crystal & space group & system & measured & method & result \\
\hline
cubic titanium disulphide & #227 & - & TiS2 (C2/m): volume 39.12 Å³/atom (diffraction) & HSEsol & volume 18.8 Å³/atom \\
W3Si2 & P4/mbm & - & - & HSE06 & volume 14.2 Å³/atom \\
MgSi & Pnma & - & - & r²SCAN & electron-phonon coupling constant λ 0.396; electrons' mean free path at 300 K 6.836 nm \\
Cd2K2OSe2 & #12 & +3% (010) biaxial strain & - & GW (G₀W₀@r2SCAN) & theoretical smallest direct gap 2.410 eV \\
Sc6Mg2O & #225 & - & - & HISS & density of states within about 0.2 eV of the Fermi level 0.691 states/eV per atom; shear modulus (Hill average) 46.20 GPa; Young's modulus (Hill average) 112.5 GPa; elastic constant C11 101.8 GPa; elastic constant C12 48.48 GPa; elastic constant C44 66.78 GPa \\
Ti2TaGe2Si4 & C222 & - & - & PBEsol & phonon-limited resistivity at 300 K 13.9 μΩ cm \\
InAuSc2 & #123 & - & - & HISS & bulk modulus 91 GPa \\
Co3Ge & Pm-3m & - & - & LDA & net magnetic moment 0.28 μB/atom \\
NbMo & Fd-3m & - & Nb0.5Mo0.5 (alloy, bcc, Im-3m): Debye temperature 380 K (calorimetric) & HSE03 & elastic constant C44 40.12 GPa; Poisson's ratio (Hill average) 0.376; longitudinal speed of sound in a polycrystal 5.782 km/s; transverse speed of sound in a polycrystal 2.575 km/s; elastic Debye temperature 340.6 K \\
nickel monosilicide (NiSi) & #59 & - & - & r²SCAN & density of states within about 0.2 eV of the Fermi level 0.257 states/eV per atom; mean Fermi velocity 6.017 10⁵ m/s \\
Ag3AsSe4 & #215 & -2.4% equibiaxial strain in (111), other strain components zero & - & r²SCAN & mean distance to the nearest neighbour 2.452 Å; shortest distance from As to its first shell of neighbours 2.372 Å; longest distance from As to its first shell of neighbours 2.375 Å \\
Pt2NbTaS6Se2 & #8 & -4.5% (001) biaxial strain & - & GFN1-xTB (tight binding) & density of states within about 0.4 eV of the Fermi level 0.504 states/eV per atom; energy relative to the unstrained cell 22.66 meV/atom; mean in-plane stress, positive in tension -5.054 GPa \\